DFT results

HgCdTe$_2$ [P$\bar{6}$m2], relaxed from orthorhombic Amm2; PBE+D3(BJ); theoretical electronic band gap: 0.00 eV
Hg$_2$SeS [P$\bar{4}$m2], biaxially strained by -1.2% in the (100) plane; LDA; theoretical electronic band gap: 0.00 eV
SnSb$_2$O$_6$ [R3], R3 ordering, 80% unlike pairs; PBEsol0; theoretical electronic band gap: 3.03 eV
SnO$_2$ [P4$_2$/nmc]; GW (G0W0 from PBE); theoretical electronic band gap: 1.95 eV; vs measured: SnO2 (rutile, P42/mnm): band gap = 3.7 eV (0 K)
ZnMg$_3$S$_4$ [Pm$\bar{3}$m], biaxially strained by -1.5% in the (001) plane; r2SCAN0 (remark: doubtful: the step to a band edge, which was taken from another method's bands, may not hold here); theoretical electronic band gap: 2.19 eV
1T-HfSe$_2$, biaxially strained by +3% in the (0001) plane; GW (G0W0 from PBEsol); theoretical electronic band gap: 1.02 eV; vs measured: unstrained HfSe2 (P-3m1): band gap = 1.24 eV (300 K, transmittance and thermoreflectance)
rock-salt TiN [Fm-3m], +2% biaxial strain in the (110) plane, other dimensions held; RPBE; theoretical electronic band gap: 0.00 eV; vs measured: unstrained TiN (rock-salt (B1), Fm-3m): band gap = 0 eV (a metal, no gap)
Nb$_3$W$_2$ [Fmmm]; GGA-PBE; theoretical electronic band gap: 0.00 eV